DFT results

formula; space group; case; experimental value; theory; computed band-gap energy [eV]
NiCu2Ag; P4/mmm; -; -; DFT-PBE; 0.00
RuAsS; P2_1/c; same cell size and shape as FeAsS; unstrained RuAsS (arsenopyrite type, P21/c): optical gap 1.2 eV (298 K, approximate, diffuse reflectance); DFT-HSE06; 1.75
CsTlCl3; Fm-3m; -1% uniaxial strain along [110]; unstrained CsTlCl3 (perovskite): optical gap 2.5 eV (approximate value); DFT-r2SCAN; 1.20
CuInO2; P3m1; -0.75% biaxial strain in the (0001) plane; -; DFT (LDA); 0.00
ScYAl2O6; Imm2; -; -; DFT-r2SCAN; 4.36
Ge3Si3N8; Imm2; -2.25% (001) biaxial strain; -; DFT-PBE; 2.16
GeSi2; I-4m2; -0.5% (001) biaxial strain; -; SCAN; 0.72
Nb2O5; Pmm2; -; Nb2O5 (phase not stated): band gap 3.49 eV (approximate); HSE06@PBE; 3.25
Ba2TiSnO6; Pmm2; -2% biaxial strain in the (001) plane; -; DFT-PBE; 2.03
MgZnSe2; R3m; -; -; HSE06@PBE; 2.65
CuSe2; Pa-3; -; band gap 0 eV (a metal, no gap); DFT-PBEsol; 0.00
Hf2ZrTiO8; P-42m; -2% uniaxial deformation along [110]; -; DFT-PBEsol; 3.31
In3P2As; P3m1; -; -; HSE06@PBE; 1.06
LiNO3; R-3c; -; -; DFT-r2SCAN; 3.67
WMoTe4; -; isolated sheet, biaxially strained in plane by +1%; -; DFT-PBEsol; 1.10
Ca2ZrTiO6; Amm2; -; -; DFT-HSE06; 4.63
rutile GeO2; -; pressure: 7.5 GPa; GeO2 (rutile, P42/mnm) at ambient pressure: band gap 4.68 eV (10 K, optical absorption); DFT-HSE06; 3.96
Pb2Ge5Si5; P3m1; +1.6% (0001) biaxial strain; -; LAK; 0.00
HfZr3O8; P-4m2; -; -; DFT-PBE; 4.18
LaYGa2O6; Fm-3m; -; -; HSE06@PBE; 4.79
Au3Ag4In5; Cm; -2.25% (010) biaxial strain; -; DFT-PBE; 0.00
Na6SbBi; P-6m2; -; -; HSEsol; 0.55
MoSSe; P6_3mc; -; MoSSe (P3m1): optical gap 1.78 eV (film, 1 layer, 0 K, photoluminescence of the neutral exciton); HSE06@PBE; 1.11
Cu3TaSe3S; R3m; -; -; GW (G₀W₀@PBE); 2.35
Zr6Al2CO; C2/m; +1.2% (001) biaxial strain; -; DFT-PBEsol; 0.00
Li2MgMn3O8; R-3m; +2.4% uniaxial deformation along [0001]; -; DFT-PBE; 1.16
Ti2PdZn; P4/mmm; -; -; DFT-PBE; 0.00
HfTi3C2N2; Pmm2; +1.5% uniaxial strain along [010]; -; DFT-r2SCAN; 0.00
MnCoNi2; C2/m; -; -; DFT-PBE; 0.00
CoIr; R-3m; same cell size and shape as CoFe; -; DFT-PBEsol; 0.00
ZrNi4Zn; F-43m; -0.8% biaxial strain in the (110) plane; -; DFT-PBEsol; 0.00
GaAl2P2N; Imm2; -; -; DFT-PBEsol; 0.77